First-principles data

| compound | symmetry | case | method | volume [Å³ per atom] | measured |
|---|---|---|---|---|---|
| ordered Mg0.2Cd0.2Zn0.6S | R3m | ε_[1-100] = +1%, uniaxial | GGA-PBEsol | 21.0 | - |
| ordered Hg0.25Zn0.75Se0.75Te0.25 | P3m1 | - | GGA-PBEsol | 25.3 | - |
| Y2GeMoO8 | I-4 | - | HSE | 11.9 | - |
| AlGaMgO4 | Imma | - | r2SCAN+D3(BJ) | 9.8 | - |
| AsO6SbSc2 | R3m | - | r²SCAN | 14.7 | - |
| In3ScSe4Te2 | Cm | - | rVV10 | 30.3 | - |
| GaAl5N6 | P31m | - | GGA-PBEsol | 10.6 | - |
| CGa4O4 | Cmc2_1 | - | GGA-PBEsol | 13.6 | - |
| ordered ZnS0.25Se0.75 | P3m1 | -1% isotropic strain within the (0001) plane | r²SCAN | 21.6 | - |
| chalcopyrite GeMgP2 | - | - | r²SCAN | 22.0 | - |
| ordered InAs0.75Sb0.25 | P-4m2 | - | r2SCAN+SOC | 30.1 | - |
| ZrRuNiMg | F-43m | - | GGA-PBEsol | 15.3 | - |
| ordered Ga0.75Al0.25P0.5Sb0.5 | P3m1 | - | r2SCAN+SOC | 24.4 | - |
| CO4Si | C222_1 | - | r²SCAN | 10.1 | - |
| Cr2Tl | I4/mmm | - | HSE | 14.7 | - |
| BaMgO2 | P3_121 | - | r²SCAN | 17.0 | - |
| Ca3Ag2Ge | P4/mmm | - | DFT-LDA | 22.5 | - |
| CdGaSSb | R3m | - | DFT-LDA | 25.7 | - |
| La2O2BrI | P4mm | - | r2SCAN+D3(BJ) | 23.9 | - |
| Fe2Pd3Zn | P4/mmm | - | HSEsol | 13.7 | - |
| AlBGa2P4 | P3m1 | -1.5% isotropic strain within the (10-10) plane | PET-MAD-S 1.6 (machine-learned potential) | 17.8 | - |
| H6Na2Sn | Fm-3m | - | PET-OMat-S (machine-learned potential) | 12.5 | - |
| L12 Pt3Zr | - | - | MACE-MPA-0 (machine-learned potential) | 16.6 | volume = 15.88 Å³/atom (diffraction) |
| CaF6Si | R-3 | - | vdW-DF3-opt1 | 12.7 | - |